ordered Ge0.5Si0.5O2 (100) (Cmmm), 15.2 Å thin film | DFT-PBEsol | E_vac − E_CBM 5.20 eV
CdGePAs (11-20) (R3m), 8.1 Å thin film | DFT-PBE | E_vac − E_CBM 4.58 eV
As2Se3 (P21/c), sheet, 3 layers | HSE06@PBE | E_vac − E_CBM 3.79 eV
GaAlO3 (gallium aluminum oxide), (0001)-oriented film, ~9 Å thick, outermost Ga replaced by Sc | BLYP | E_vac − E_CBM 1.27 eV
hexagonal Gd2O3 (0001) (P-3m1), 11.9 Å thin film | DFT-PBE | E_vac − E_CBM 2.92 eV; vs lab value: Gd2O3 (Ia-3): electron affinity = 2.5 eV
MgZnTe2 (R3m), (11-20) surface, 8.8 Å film | DFT (LDA) | E_vac − E_CBM 3.74 eV
Hf2ZrSe6 (hafnium zirconium selenide) (P-31m), 2D form, 3L | DFT (LDA) | E_vac − E_CBM 5.42 eV
orthorhombic LiMgN (001), 10.0 Å thin film | DFT-PBEsol | E_vac − E_CBM 2.48 eV
WSeTe, 2D form | DFT-PBE (remark: doubtful) | E_vac − E_CBM 3.24 eV
chalcopyrite MgGeP2 (110), 6.2 Å thin film | DFT-PBE | E_vac − E_CBM 4.68 eV
defect stannite ZnIn2Se4 (101) (I-42m), 15.3 Å thin film | PBE+D3 | E_vac − E_CBM 4.80 eV
α-quartz SiO2 (P3121), (0001) surface, 7.4 Å film | DFT-r2SCAN | E_vac − E_CBM 4.82 eV; vs lab value: SiO2 (phase not stated): electron affinity = 0.9 eV
Cs2NaFeF6 (Fm-3m), (110) surface, 12.3 Å film | DFT-PBEsol | E_vac − E_CBM 4.76 eV
chalcopyrite CuAlS2 (I-42d), (110) surface, 3.8 Å film | DFT-PBEsol | E_vac − E_CBM 3.36 eV
HgZn5Te6 (Cm), (010) surface, 19.5 Å film | PBEsol+D3 | E_vac − E_CBM 3.84 eV
BiSbTe3 (Cm), 2D form, 2L | PBE+D3(BJ) | E_vac − E_CBM 4.36 eV
ordered GaTe0.5Se0.5 (P-3m1), 2D form, 1 layer thick | HSE06@PBE (remark: doubtful) | E_vac − E_CBM 3.88 eV
GeSb2Se4 (R3m), 2D form, 1 layer thick | optB88-vdW (remark: doubtful) | E_vac − E_CBM 4.99 eV
β-InSe (P63/mmc), sheet, 3 layers | PBE+D3(BJ) | E_vac − E_CBM 4.64 eV; vs lab value: InSe (layered, R3m): electron affinity = 4.45 eV (few layers)
Y2O3 (yttrium oxide) (R-3c), (0001) surface plane, 10.1 Å thin film | HSE06@PBE | E_vac − E_CBM 0.99 eV; vs lab value: Y2O3 (Ia-3): electron affinity = 1.84 eV
antifluorite Na2Se (110), 14.5 Å thin film | MS2 | E_vac − E_CBM 2.27 eV
AgGaS2 (silver gallium sulfide), (110)-oriented film, approximately 8 Å thick, indexed in the ordered unit cell, with Te on the outermost S sites | DFT-PBE | E_vac − E_CBM 3.87 eV
InGaAlN3 (P3m1), (11-20) surface, 9.8 Å film | DFT-PBEsol | E_vac − E_CBM 4.35 eV
InS (indium sulfide), 2D form | DFT-r2SCAN | E_vac − E_CBM 3.65 eV
BiSb3Te6, 2D form | PBEsol+D3(BJ) | E_vac − E_CBM 4.34 eV
orthorhombic GeS (Pnma), 2D form, 4L | DFT (LDA) | E_vac − E_CBM 3.82 eV; vs lab value: GeS (Pnma): electron affinity = 4.11 eV (photoemission ionisation energy minus band gap)
ordered MgCl1.5Br0.5 (11-20) (P-6m2), 4.3 Å thin film | DFT-PBEsol | E_vac − E_CBM 3.39 eV
W2S3Se (Cm), sheet, 1 layer | PBE+D3(BJ) (remark: doubtful) | E_vac − E_CBM 3.46 eV
ordered Ge0.5SiSn0.5C (100) (I-4m2), 3.5 Å thin film | DFT-PBE | E_vac − E_CBM 3.71 eV
rock salt CaSe (001), 8.8 Å thin film | PBE+D3 | E_vac − E_CBM 2.44 eV; vs lab value: CaSe (Fm-3m): electron affinity = 2.32 eV (temperature dependence of conductivity and thermionic emission)
InSb3Se3Te3, 2D form | LAK (remark: doubtful) | E_vac − E_CBM 4.59 eV
ordered In0.75Ga0.25Se0.75S0.25 (Cm), 2D form, 2L | PBE+D4 (remark: doubtful) | E_vac − E_CBM 4.34 eV